First-principles data

orthorhombic Mg4SSe3 (Amm2) by HSE06 hybrid DFT → calculated smallest direct gap 3.667 eV, hole mass (harmonic mean over directions) 0.570 m_e
rhombohedral Co2BiSbO6 (R-3) by WC → net magnetic moment 0.6 μB/atom
trigonal Hg3ZnS2Te2 (P3m1) by r2SCAN meta-GGA → formation energy -0.3 eV/atom
tetragonal silver sodium indium telluride (AgNaIn2Te4) (I-42m) by HSE06 hybrid DFT → onset of strong absorption (10 per μm) 2.144 eV, reflectance at 589 nm 25.68 %, refractive index at 589 nm 2.981, extinction coefficient at 589 nm 0.443, refractive index at 193 nm 1.983, extinction coefficient at 193 nm 2.178
Sr2ZnPBi (Cmc21), at 4 GPa by r2SCAN meta-GGA → onset of strong absorption (10 per μm) 1.824 eV, reflectance at 589 nm 37.83 %, refractive index at 589 nm 4.021, extinction coefficient at 589 nm 0.815, refractive index at 193 nm 1.305, extinction coefficient at 193 nm 1.840
rhombohedral potassium erbium oxide (KErO2) (R-3m) by r2SCAN meta-GGA → net magnetic moment 0.8 μB/atom
orthorhombic titanium zinc nitride (Ti2ZnN) (Cmcm) by DFT (PBEsol) → density of states within about 0.2 eV of the Fermi level 0.585 states/eV per atom
orthorhombic Li2SiTe3 (Imm2) by DFT-LDA → formation energy -0.5 eV/atom
triclinic lead gold fluoride (PbAuF5) (P-1) by rVV10 → calculated band gap 0.7 eV
CaCu5-type YCo5 by r2SCAN meta-GGA → net magnetic moment 1.3 μB/atom; vs measured: saturation moment per atom = 1.333 μB (4 K, saturation magnetisation)
tetragonal SnSiAs2 (I-42d) by DFT (PBEsol) → volume 23 Å³/atom
rhombohedral CdAl4Sb4S (R3m) by r2SCAN meta-GGA → calculated smallest direct gap 1.001 eV
monoclinic Zn2Sb2O7 (C2/m), +1.2% uniaxial deformation along [001] by r2SCAN50 → calculated smallest direct gap 6.926 eV
HfTi2Ga4 (Immm) by r2SCAN meta-GGA → volume 16 Å³/atom
monoclinic vanadium tin oxide (V3SnO8) (P2), ε_biax = +2.25% in the (100) plane by HSE06 hybrid DFT → largest spin moment on one atom 1.056 μB
rhombohedral manganese(III) sulfide (R-3c) by HSEsol → calculated band gap 0.0 eV